Computed values

DFT-PBEsol run on HfMn2P2 (I4/mmm) finished: elastic tensor component C33 = 358.2 GPa, elastic tensor component C44 = 112.4 GPa, Poisson's ratio ν_H in the Hill approximation = 0.293, polycrystalline P-wave velocity = 6.333 km/s, aggregate shear-wave velocity V_S = 3.429 km/s, Debye temperature from elastic constants = 487.7 K
vdW-DF2 run on TiPdNi4 (#216) finished: DOS near E_F (about ±0.2 eV) = 1.162 states/eV per atom
r²SCAN+SOC run on PdAgZnGa (#216) finished: E_form = -0.3 eV/atom
MACE-MPA-0 (machine-learned potential) run on B1 CrC finished: K_0 = 350 GPa
PET-OMat-S (machine-learned potential) run on KGe6 (#63) finished: K_0 = 41 GPa
HISS run on Sr2Au3Ag4 (#69) finished: mean atomic volume = 22 Å³ per atom
PBEsol+SOC run on NiAl2B2 (P4/mbm) finished: DOS near E_F (about ±0.2 eV) = 0.296 states/eV per atom
optB88-vdW run on GaB2Sb3 (Imm2) finished: calculated electronic band gap = 0.2 eV
DFT (r2SCAN) run on PdAuAg2Bi6 (#3) finished: mean atomic volume = 27 Å³ per atom
DFT-PBEsol run on Ru3CoNiAl5 (P4mm), at 4 GPa finished: mean atomic volume = 12 Å³ per atom
DFT-PBEsol run on Pb5HgS6 (#12), biaxial ε_∥ = +0.8%, (001) plane finished: conduction-band effective mass = 0.20 m_0
DFT (r2SCAN) run on Ti2PtCuAl2 (P-6m2), -2.4% uniaxial strain along [1-100] finished: a-axis length = 4.275 Å, lattice parameter c = 5.545 Å, ρ = 7.613 g/cc, avg. NN distance r_NN = 2.561 Å, shortest Al–X distance (X in the first shell) = 2.460 Å, longest Al–X distance (X = first-shell neighbor) = 2.866 Å
hybrid DFT (HSE06) run on Pb2MgCdSn2Se6 (#5), biaxial ε_∥ = -0.5%, (010) plane finished: calculated electronic band gap = 0.6 eV
PBEsol+SOC run on Ti2Ru2Co2ZnAl (#115) finished: DOS near E_F (about ±0.2 eV) = 0.747 states/eV per atom
DFT (LDA) run on Heusler FeCo2Ge (Fm-3m), -3% biaxial strain in the (110) plane, other dimensions held finished: magnetic moment per atom = 1.2 Bohr magnetons per atom; vs measured: unstrained FeCo2Ge (full-Heusler, Fm-3m): saturation moment per atom = 1.425 μB
optB86b-vdW run on pyrite-type SiN2, biaxial ε_∥ = +1.2%, (001) plane (remark: doubtful) finished: harmonic mean of the directional hole effective masses = 0.737 m_0